Calculated properties

Formula; Symmetry; Case; Method; Remark; Formation energy per atom [eV atom⁻¹]; experiment
cubic BiIn2PbZr12; Fm-3, #202; -; PET-MAD-S 1.6 (machine-learned potential); -; -0.30; -
Y3Ir3Sn; Cmcm; -; MACE-MPA-0 (machine-learned potential); -; -0.78; -
enargite-type copper selenophosphate; -; -; r2SCAN; -; -0.21; -
tetragonal ordered Zr0.5Ti0.5O2; I-4m2, #119; -; HSE06; doubtful: it includes the strain energy of another functional's geometry; -3.42; ZrTiO4 (alloy, Pbcn): formation enthalpy -2024 kJ/mol (298.15 K, oxide-melt solution calorimetry)
tetragonal CrMoN2; P4/mmm, #123; -; RPA@PBEsol; doubtful: it includes the strain energy of another functional's geometry; -0.19; -
tetragonal Al2CuRu; P4/mmm, #123; -; MS-PBEl; doubtful: it includes the strain energy of another functional's geometry; -0.52; -
orthorhombic CaF4H2; Fddd, #70; -; LDA; doubtful: it includes the strain energy of another functional's geometry; -2.88; -
hexagonal NbNi7; P-6m2, #187; -; HSE06; -; 0.06; -
Hg4ZnSe2Te3; R3m; -; SevenNet-0 (machine-learned potential); -; -0.25; -
La2FeHgO6; R3; R3 order with 43% unlike pairs; r2SCAN; -; -2.30; -
PdPtSn2S6; Cm; -; BEEF-vdW; doubtful: it includes the strain energy of another functional's geometry; -0.37; -
rhombohedral Cl3CuMg; R-3, #148; -; PBEsol; -; -1.32; -
hexagonal ZrGe (zirconium monogermanide); P6_3/mmc, #194; -; MACE-MPA-0 (machine-learned potential); doubtful: it relaxed to a cell whose proportions differ from the given one's by over 8%; -0.60; -
hexagonal SnS (tin monosulfide); P6_3mc, #186; -; mBEEF; -; -0.25; SnS (Pnma): formation enthalpy -105 kJ/mol, or -0.544 eV/atom
BeCu2GeS4; Aem2; -; PBEsol; doubtful: it relaxed to a cell whose proportions differ from the given one's by over 8%; -0.54; -
UIr6Ge6; P6/mmm; -; r2SCAN; not the ground state; -0.27; -